Simulation summary

When unstrained TiO2 (anatase, I41/amd) is measured, the smallest direct gap is 3.5 eV.
Task: estimate the HSE06 hybrid DFT result for TiO2 (space group P3221, trigonal) (+0.8% strain applied along the [1-100] axis).
Answer: calculated E_g^dir 5.128 eV

When TiRu (Pm-3m) is measured, the volume is 14.42 Å³/atom (diffraction).
Task: estimate the DFT (PBE) result for B2 TiRu (space group Pm-3m).
Answer: atomic volume 14.6 Å³ per atom

Task: estimate the DFT (PBEsol) result for TeMoO6 (space group P4/mbm) (remark: doubtful: the gap is so narrow that the bands may be inverted).
Answer: harmonic mean of the directional hole effective masses 1.649 m₀

Q: What does EAM (force field) give for WMo (space group Cmmm) (+2% biaxial strain in the (100) plane, other dimensions held)?
A: The strain energy per atom is 26.13 meV/atom and the mean biaxial stress (tension positive) is 12.64 GPa.

Task: estimate the DFT (PBE) result for IrCo (space group R-3m, rhombohedral) (ε_biax = -1.6% in the (0001) plane).
Answer: density of states within about 0.4 eV of the Fermi energy 1.235 states/eV per atom and largest local magnetic moment (spin contribution) 1.446 Bohr magnetons

Experiment gives unstrained NbN (P63/mmc) a volume of 10.55 Å³/atom (diffraction).
Task: estimate the PET-OMAD-S (machine-learned potential) result for anti-NiAs-type NbN (+2% strain applied along the [0001] axis).
Answer: atomic volume 10.6 Å³ per atom

Q: What does HSE06@PBE give for MgPbSSe (space group R3m, rhombohedral)?
A: The calculated E_g^dir is 1.663 eV.

Task: estimate the PET-OMat-S+D3(BJ) (machine-learned potential) result for LiSbS2 (space group R-3m, rhombohedral) (-1% strain applied along the [11-20] axis).
Answer: atomic volume 19.4 Å³ per atom

Q: What does DFT (PBE) give for a sheet of CdInAlS4 (remark: doubtful)?
A: The valence band maximum below the vacuum level is 5.30 eV.

Q: What does MACE-MPA-0 (machine-learned potential) give for Ga2SiO5 (space group Pnma) (remark: without LO-TO splitting)?
A: The highest-frequency Γ mode without LO–TO splitting is 1074 cm-1.

When Li2MnO3 (C2/m) is measured, a = 4.926, b = 8.512, c = 5.022 Å (monoclinic layered, powder XRD, on the paper's own axes) and the density is 3.9 g/cm³ (monoclinic).
Task: estimate the DFT (PBEsol) result for layered Li2MnO3 (space group C2/m, monoclinic) (remark: not the ground state).
Answer: a 4.894 Å, b 8.465 Å, cell length c 4.979 Å, volumetric mass density 3.988 g/cc, nearest-neighbor distance averaged over all atoms 1.935 Å and angle between the a and c axes of the conventional cell 109.4 degrees

Task: estimate the r2SCAN meta-GGA result for Sn4SSeTe2 (space group Pm, monoclinic) (ε_biax = +1.6% in the (001) plane).
Answer: atomic volume 30.9 Å³ per atom

Q: What does DFT (PBE) give for ordered Si0.5Ge0.5 (space group Pm, monoclinic) (ε_biax = -1% in the (001) plane)?
A: The atomic volume is 21.7 Å³ per atom.

Task: estimate the DFT (PBE) result for Co2PtCu4 (space group R3m, rhombohedral) (ε_biax = -3.6% in the (0001) plane).
Answer: density of states within about 0.2 eV of the Fermi energy 0.727 states/eV per atom, spin polarization near the Fermi level -56.07 % and largest local magnetic moment (spin contribution) 1.648 Bohr magnetons

Q: What does DFT-LDA give for ordered Sn1.5Ge1.5N4 (space group Pm, monoclinic) (ε_biax = -1% in the (001) plane) (remark: doubtful)?
A: The harmonic mean of the directional hole effective masses is 2.325 m₀.

Task: estimate the PET-OMat-S (machine-learned potential) result for WZrRuN3 (space group P-6, hexagonal) (remark: without LO-TO splitting).
Answer: highest-frequency Γ mode without LO–TO splitting 654 cm-1